Calculated properties

| crystal | symmetry | case | method | remark | result | experiment |
|---|---|---|---|---|---|---|
| Rb2TlI3 | Immm | +0.75% biaxial strain in the (001) plane | GW (G0W0 from HSE06) | - | calculated minimum direct band gap 5.550 eV | - |
| HfZrTiTe5S | P1 | - | r2SCAN+D3(BJ) | - | average DOS within approximately ±0.4 eV of the Fermi level 0.347 states/eV per atom; maximum zone-centre phonon frequency ω_max of the modelled cell 290.8 cm^-1; ΔE_mix vs. R3 HfZrTiS6 and R3 HfZrTiTe6 8.582 meV/atom | - |
| AgCuO2 | Pmmm | - | r2SCAN meta-GGA | - | bulk modulus B 123 GPa | AgCuO2 (C2/m): bulk modulus = 118.2 GPa (high-pressure X-ray powder diffraction to 36 GPa) |
| Cd2Hg2ZnTe5 | Cm | - | HSE06 hybrid DFT | - | V/N 34.0 Å3/atom | - |
| Ruddlesden-Popper strontium orthotitanate | I4/mmm | +0.5% (110) biaxial strain | r2SCAN meta-GGA | - | V/N 13.8 Å3/atom | unstrained Sr2TiO4 (I4/mmm): volume = 13.58 Å³/atom (diffraction) |
| Rb2SiH6 | Fm-3m | - | DFT-LDA | - | hole effective mass mh* harmonically averaged over directions 1.091 mₑ; Voigt–Reuss–Hill shear modulus 12.45 GPa; VRH-averaged elastic modulus E 31.89 GPa; C11 38.99 GPa; C12 16.84 GPa; C44 13.47 GPa | - |
| CdNbIr2 | P4/mmm | - | SevenNet-0 (machine-learned potential) | - | lowest zone-center optical phonon frequency (negative if imaginary) 69.13 cm^-1 | - |
| MgGaAl | I4mm | - | HSE06 hybrid DFT | - | enthalpy of formation -0.02 eV/atom | - |
| In2LuAlS6 | R3 | in the unit cell of Y2LuAlS6 | DD-RSH-CAM | - | calculated minimum direct band gap 2.462 eV | - |
| CsKCd2As2 | P4mm | - | PET-OMAD-S (machine-learned potential) | - | lowest zone-center optical phonon frequency (negative if imaginary) 60.32 cm^-1; Tr(κL)/3 at 300 K 1.287 W m⁻¹ K⁻¹; lattice thermal conductivity perpendicular to the c axis at 300 K 1.712 W m⁻¹ K⁻¹; κL along the c axis at 300 K 0.437 W m⁻¹ K⁻¹; orientation-averaged phonon thermal conductivity at 300 K for isotopically pure material 1.290 W m⁻¹ K⁻¹ | - |
| MgZrRu4 | F-43m | - | PET-OMAD-S (machine-learned potential) | - | V/N 15.7 Å3/atom | - |
| Rb6OTe2 | P-3m1 | - | r2SCAN+D3(BJ)-ATM | without LO-TO splitting | ω_max(Γ) 268 cm^-1 | - |
| Tl2HSI | P4mm | - | DFT-LDA | - | hole effective mass mh* harmonically averaged over directions 0.256 mₑ | - |
| AgPbSeF | P4/nmm | -0.5% (001) biaxial strain | HSE06 hybrid DFT | - | calculated minimum direct band gap 2.417 eV | - |
| Li2CsI3 | P-4m2 | at a pressure of 4 GPa | r2SCAN+D4 | - | V/N 31.5 Å3/atom | - |
| AuPdSb | F-43m | - | MS-B86bl | - | average DOS within approximately ±0.2 eV of the Fermi level 0.463 states/eV per atom; avg. Fermi velocity vF 8.082 10⁵ m/s | - |
| lithium orthoniobate (Li3NbO4) | I4/mmm | - | MACE-MPA-0 (machine-learned potential) | - | V/N 9.4 Å3/atom | Li3NbO4 (C2/m): volume = 9.48 Å³/atom (300 K, diffraction) |
| MgMo2Si2 | P4/mbm | - | HSE06 hybrid DFT | - | calculated energy gap 0.00 eV | - |
| Mg2Al2S3Te2 | P-3m1 | biaxially strained by -2.4% in the (0001) plane, cell otherwise fixed | r2SCAN+D3(BJ) | - | calculated minimum direct band gap 3.254 eV | - |
| EuB2 | I4/mmm | - | PET-OMat-S (machine-learned potential) | not the ground state; without LO-TO splitting | ω_max(Γ) 995 cm^-1 | - |
| cesium iodate (CsIO3) | R3m | - | DD-RSH-CAM | - | calculated energy gap 6.19 eV | band gap = 4.2 eV (powder) |
| Cd3Al3Sb3SO2 | Cm | - | HSE06 hybrid DFT | - | V/N 24.0 Å3/atom | - |
| Pt3Rh | Cmmm | - | HISS+SOC | - | average DOS within approximately ±0.2 eV of the Fermi level 0.968 states/eV per atom; avg. Fermi velocity vF 3.826 10⁵ m/s | - |
| Ru2CuAl3 | Cmmm | at 5 GPa | PET-OMAD-S (machine-learned potential) | without LO-TO splitting | ω_max(Γ) 408 cm^-1 | - |
| CsLaTe2 | R3m | - | DSH | - | calculated energy gap 2.84 eV | - |
| AgCu3Al2 | P3m1 | - | r2SCAN meta-GGA | - | a 2.748 angstrom; c 12.62 angstrom; mass density 7.093 g/cm³; average nearest-neighbor distance 2.587 angstrom | - |
| ScGaAl2N4 | Pm | biaxially strained by -1.5% in the (100) plane, cell otherwise fixed | r2SCAN meta-GGA | - | average nearest-neighbor distance 1.895 angstrom; shortest bond length from N to its first coordination sphere 1.830 angstrom; longest N bond length in the first coordination shell 2.112 angstrom | - |
| hcp magnesium | - | - | r2SCAN meta-GGA | - | in-plane ρ0 × λ (⊥ c) 10.74 10⁻¹⁶ Ω m²; ρ × λ parallel to the c axis 9.734 10⁻¹⁶ Ω m² | - |
| Ca2MgO3 | Immm | at 1.5 GPa | GGA-PBEsol | - | lowest zone-center optical phonon frequency (negative if imaginary) 88.19 cm^-1; relative permittivity εr (electronic contribution, averaged over directions) 3.752; isotropically averaged refractive index n(λ → ∞) 1.937 | - |
| LaAlGe | P-6m2 | - | GGA-PBEsol | without LO-TO splitting | ω_max(Γ) 347 cm^-1 | LaAlGe (body-centred tetragonal, I41md): highest zone-centre phonon = 353 cm⁻¹ (single crystal, 300 K, polarised Raman) |
| BiInO3 | Pmc21 | - | DD-RSH-CAM | - | calculated energy gap 4.09 eV | - |
| stannite Cu2CdSiTe4 | I-42m | - | GGA-PBEsol | - | lowest zone-center optical phonon frequency (negative if imaginary) 41.60 cm^-1 | - |